Task: estimate the RPA@r²SCAN result for CdNbIr2 (space group P4/mmm).
Answer: E_f -0.32 eV atom⁻¹

Task: estimate the HSE06+D3 result for γ-GaSe (space group R3m) (+2% uniaxial strain along [1-100], other dimensions held).
Answer: calculated Eg^dir 1.677 eV, strain energy 2.182 meV atom⁻¹ and longitudinal stress in uniaxial tension (+) or compression (−) 1.920 GPa
Measurements on unstrained GaSe (R3m) find a band gap of 2.0 eV.

Task: estimate the HSE06 result for LaRu2Si2N (space group I4/mmm).
Answer: softest optical mode frequency at q = 0 (negative if unstable) 53.70 cm^-1

Q: What does r2SCAN give for SrMgCo2Si2 (space group P-3m1)?
A: The E_f is -0.35 eV atom⁻¹.

Q: What does PBEsol give for Ta2Ru3VN6 (space group P-6m2)?
A: The D(E) averaged from about 0.4 eV below to about 0.4 eV above EF is 0.785 states/eV per atom.

Q: What does HSE06 give for delafossite silver aluminum oxide (space group R-3m)?
A: The mean atomic volume is 11.0 Å³ per atom.
In the lab, AgAlO2 (P63/mmc) shows a volume of 11.09 Å³/atom (diffraction).

Task: estimate the PBEsol result for Ti3Mo5 (space group Fmmm) (remark: without LO-TO splitting).
Answer: highest phonon wavenumber at q = 0 (without LO–TO splitting) 307 cm^-1

Q: What does r²SCAN+D3(BJ) give for aluminum oxide (space group P63/mmc)?
A: The E_f is -3.25 eV atom⁻¹.
Experiment gives Al2O3 (corundum (α), R-3c) a formation enthalpy of -3.4612 eV/atom (298 K).

Q: What does PET-OMat-S (machine-learned potential) give for MgSbS2Br (space group C2/m)?
A: The E_f is -0.92 eV atom⁻¹.

Q: What does HSE06 give for ScBiS3 (space group P21/m)?
A: The lattice constant a is 6.387 angstrom, the unit cell dimension b is 3.831 angstrom, the c-axis lattice parameter is 11.22 angstrom, the crystallographic density Dx is 4.450 g/cm^3, the mean NN distance is 2.573 angstrom and the lattice angle β of the conventional cell is 107.9 °.

Q: What does PET-OMat-S (machine-learned potential) give for CuHfN2 (space group I41/amd) (remark: without LO-TO splitting)?
A: The highest phonon wavenumber at q = 0 (without LO–TO splitting) is 616 cm^-1.

Q: What does r²SCAN+rVV10 give for AuGeSiP3 (space group Cm) (same cell size and shape as AgGeSiP3)?
A: The D(E) averaged from about 0.2 eV below to about 0.2 eV above EF is 0.097 states/eV per atom.

Q: What does r²SCAN+D3(BJ) give for Al2CS (space group I-42d)?
A: The E_f is -0.77 eV atom⁻¹.

Task: estimate the SevenNet-l3i5 (machine-learned potential) result for TiTaNiAu (space group P4mm).
Answer: Voigt–Reuss–Hill shear modulus 34.87 GPa, E_VRH 98.62 GPa, second-order elastic constant C11 229.8 GPa, second-order elastic constant C12 193.3 GPa, second-order elastic constant C13 170.9 GPa and second-order elastic constant C33 205.5 GPa

Task: estimate the LAK result for Rh2InSn (space group P4/mmm).
Answer: mean atomic volume 17.6 Å³ per atom

Task: estimate the HSE06 result for GeSn2 (space group P3m1) (ε_[0001] = +1.5%, uniaxial).
Answer: mean atomic volume 31.3 Å³ per atom

Task: estimate the r²SCAN+rVV10+SOC result for ordered InP0.25As0.25Sb0.5 (space group R3m) (pressure: 0.5 GPa).
Answer: mean atomic volume 30.3 Å³ per atom

Q: What does GFN1-xTB (tight binding) give for Pb6HgSTe6 (space group R3m)?
A: The mean atomic volume is 28.5 Å³ per atom.

Q: What does PBEsol give for ScHfTi2O4 (space group P2/m) (same cell size and shape as ScHfTi2N4)?
A: The calculated energy gap is 0.00 eV.

Task: estimate the rVV10 result for ruthenium(VIII) oxide (space group C2/c) (pressure: 1.5 GPa).
Answer: softest optical mode frequency at q = 0 (negative if unstable) 59.27 cm^-1

Q: What does HSE06 give for ordered Mg0.5Cd0.25Zn0.25O (space group Pmmm)?
A: The calculated Eg^dir is 2.668 eV.

Task: estimate the PET-MAD-S 1.6 (machine-learned potential) result for ScY2AlN4 (space group R-3m).
Answer: second-order elastic constant C44 122.1 GPa, ν (Hill average) 0.239, longitudinal sound velocity vl (polycrystalline) 7.877 km/s, transverse sound velocity vt of the polycrystalline aggregate 4.614 km/s and Debye temperature from elastic constants 662.0 K

Q: What does PET-MAD-S 1.6 (machine-learned potential) give for zinc silicon nitride (space group R3m)?
A: The second-order elastic constant C44 is 83.63 GPa, the ν (Hill average) is 0.273, the longitudinal sound velocity vl (polycrystalline) is 8.117 km/s, the transverse sound velocity vt of the polycrystalline aggregate is 4.532 km/s and the Debye temperature from elastic constants is 687.3 K.

Q: What does SCAN+rVV10 give for MgGa2Se3Te (space group P1)?
A: The E_f is -0.76 eV atom⁻¹.